{"compound": "MoNb", "space_group": "P4/nmm, tetragonal", "system": "4/4 superlattice", "method": "vdW-DF2", "density of states within about 0.4 eV of the Fermi energy [states/eV per atom]": 0.810}
{"compound": "In", "space_group": "I4/mmm, tetragonal", "method": "GGA-PBE", "density of states within about 0.4 eV of the Fermi energy [states/eV per atom]": 0.435}
{"compound": "alpha-Ta2C", "space_group": "P-3m1", "method": "GGA-PBEsol", "density of states within about 0.4 eV of the Fermi energy [states/eV per atom]": 0.290, "ħω_p (directional average) [eV]": 3.588, "intraband plasma frequency ω_p (E ∥ ab) [eV]": 3.457, "c-axis Drude plasma frequency [eV]": 3.838, "ρ_0λ averaged over transport directions [10⁻¹⁶ Ω m²]": 22.69, "basal-plane resistivity scaling figure of merit (ρ_0λ) [10⁻¹⁶ Ω m²]": 24.40}
{"compound": "RhPd", "space_group": "P4/mmm, tetragonal", "method": "r²SCAN", "density of states within about 0.4 eV of the Fermi energy [states/eV per atom]": 1.580}
{"compound": "α-W", "method": "GGA-PBEsol", "density of states within about 0.4 eV of the Fermi energy [states/eV per atom]": 0.479, "Hill shear modulus [GPa]": 156.9, "E_Hill [GPa]": 405.6, "elastic stiffness c11 [GPa]": 547.6, "elastic stiffness c12 [GPa]": 215.7, "elastic stiffness c44 [GPa]": 151.1, "observed": "shear modulus = 150 GPa, Young's modulus = 400 GPa (bulk), C11 = 501 GPa (bcc), C12 = 206 GPa (single crystal), C44 = 160.7 GPa (single crystal, 300 K, adiabatic)"}
{"compound": "B2 RuTi", "method": "GGA-PBEsol", "density of states within about 0.4 eV of the Fermi energy [states/eV per atom]": 0.289, "Hill shear modulus [GPa]": 116.7, "E_Hill [GPa]": 300.4, "elastic stiffness c11 [GPa]": 450.5, "elastic stiffness c12 [GPa]": 126.5, "elastic stiffness c44 [GPa]": 93.54}
{"compound": "Ag", "space_group": "Fm-3m, cubic", "method": "AM05", "density of states within about 0.4 eV of the Fermi energy [states/eV per atom]": 0.269}
{"compound": "VNb2B6", "space_group": "R-3m, rhombohedral", "method": "LDA (VWN)", "density of states within about 0.4 eV of the Fermi energy [states/eV per atom]": 0.395}
{"compound": "LaSr3", "space_group": "Pm-3m, cubic", "method": "r²SCAN", "density of states within about 0.4 eV of the Fermi energy [states/eV per atom]": 1.804}
{"compound": "Lu2YB6", "space_group": "R-3m, rhombohedral", "method": "GGA-PBEsol", "density of states within about 0.4 eV of the Fermi energy [states/eV per atom]": 0.295, "Hill shear modulus [GPa]": 174.7, "E_Hill [GPa]": 397.2, "ΔH_mix relative to YB2 (P6/mmm) and LuB2 (P6/mmm) [meV per atom]": 7.466, "Hill-averaged Poisson ratio": 0.137, "longitudinal sound velocity v_l (polycrystalline) [km s⁻¹]": 7.083}
{"compound": "Al3Mg5", "space_group": "Amm2, orthorhombic", "method": "r²SCAN", "density of states within about 0.4 eV of the Fermi energy [states/eV per atom]": 0.391}
{"compound": "AuSc", "space_group": "Pm-3m, cubic", "method": "GGA-PBEsol", "density of states within about 0.4 eV of the Fermi energy [states/eV per atom]": 0.850, "Hill shear modulus [GPa]": 39.77, "E_Hill [GPa]": 107.2, "elastic stiffness c11 [GPa]": 148.7, "elastic stiffness c12 [GPa]": 101.5, "elastic stiffness c44 [GPa]": 56.43}
{"compound": "Ca3La", "space_group": "Pm-3m", "method": "r2SCAN+D4", "remark": "doubtful", "density of states within about 0.4 eV of the Fermi energy [states/eV per atom]": 1.613}
{"compound": "fcc Cu", "method": "GGA-PBE", "density of states within about 0.4 eV of the Fermi energy [states/eV per atom]": 0.324}
{"compound": "Sc4SeS3", "space_group": "Pm-3m", "method": "GGA-PBEsol", "density of states within about 0.4 eV of the Fermi energy [states/eV per atom]": 0.511, "highest zone-center phonon frequency of the computed cell [cm⁻¹]": 309.2, "ΔH_mix relative to ScS (Fm-3m) and ScSe (Fm-3m) [meV per atom]": 22.53}
{"compound": "9R Li", "method": "GGA-PBE", "density of states within about 0.4 eV of the Fermi energy [states/eV per atom]": 0.472, "ħω_p (directional average) [eV]": 6.508, "intraband plasma frequency ω_p (E ∥ ab) [eV]": 6.428, "c-axis Drude plasma frequency [eV]": 6.666, "ρ_0λ averaged over transport directions [10⁻¹⁶ Ω m²]": 9.626, "basal-plane resistivity scaling figure of merit (ρ_0λ) [10⁻¹⁶ Ω m²]": 9.745, "observed": "Li (Im-3m): plasma energy = 6.4 eV (Drude fit to optical data), plasma energy = 6.4 eV (by fitting optical data)"}